Computed values

Compound & Symmetry & System & Functional & Remark & Result & measured \\
\hline
monoclinic AgGaSe3Zn & Cm & - & r²SCAN & without LO-TO splitting & highest optical phonon frequency at Γ 266 1/cm & - \\
ramsdellite TiO2 & Pnma & at 5 GPa & PBEsol+U & - & cell volume per atom 11.0 A^3/atom & TiO2 (Pnma) at ambient pressure: volume = 11.43 Å³/atom (diffraction) \\
TaMnTe4 & P2/m & - & N12 & - & DOS near E_F (about ±0.2 eV) 0.680 states/eV per atom; DOS spin polarization near E_F -0.24 %; maximum spin magnetic moment on a single atom 3.196 μB & - \\
orthorhombic ordered Zr0.25Ti0.5Hf0.25O2 & Cmmm & in the unit cell of ZrTi2GeO8 & HSE & - & calculated smallest direct gap 4.157 eV & - \\
rhombohedral ordered AlP0.25As0.5Sb0.25 & R3m & - & PET-MAD-S 1.6 (machine-learned potential) & - & polycrystalline shear modulus in the Voigt-Reuss-Hill approximation 36.78 GPa; Young's modulus E in the Hill approximation 92.89 GPa; elastic stiffness constant C11 118.1 GPa; elastic stiffness constant C12 40.45 GPa; elastic stiffness constant C13 33.96 GPa; elastic stiffness constant C33 135.0 GPa & - \\
AgCu & Pm-3m & - & GGA-PBEsol & - & DOS near E_F (about ±0.2 eV) 0.305 states/eV per atom; elastic stiffness constant C11 134.8 GPa; elastic stiffness constant C12 137.6 GPa; elastic stiffness constant C44 81.64 GPa & - \\
trigonal Au3CsS2 & P-3m1 & - & SevenNet-0 (machine-learned potential) & - & ΔH_f -0.51 eV/atom & - \\
Pd3Zn & Pm-3m & - & LDA & - & cell volume per atom 13.8 A^3/atom & - \\
trigonal ordered KGe0.5Sn0.5Bi & P3m1 & - & r²SCAN & - & lowest ω_opt(Γ) (< 0 if imaginary) 27.89 1/cm & - \\
tetragonal ordered Sr0.25Ca0.75S & P4/mmm & - & r2SCAN+D3(BJ) & - & ΔH_f -2.55 eV/atom & - \\
orthorhombic GaInN5Y3 & Imm2 & - & GGA-PBEsol & - & cell volume per atom 13.2 A^3/atom & - \\
rhombohedral thallium antimony telluride & R3m & - & HSE & - & lowest ω_opt(Γ) (< 0 if imaginary) 39.53 1/cm & - \\
rhombohedral CaLuS2 & R-3m & - & LDA & - & calculated bandgap 0.00 eV & - \\
NH4At & Imm2 & -2% biaxial strain in the (001) plane & PET-MAD-S 1.6 (machine-learned potential) & - & E_strained − E_unstrained 0.777 meV atom⁻¹; direction-averaged in-plane stress σ_ip (positive for tension) -0.351 GPa & - \\
tetragonal GeNbRu4Zn2 & P4/mmm & - & rSCAN & - & cell volume per atom 14.0 A^3/atom & - \\
rhombohedral ordered In0.6Al0.4P0.6As0.4 & R3m & under an applied pressure of 1.5 GPa & PBE0 & - & calculated bandgap 2.22 eV & - \\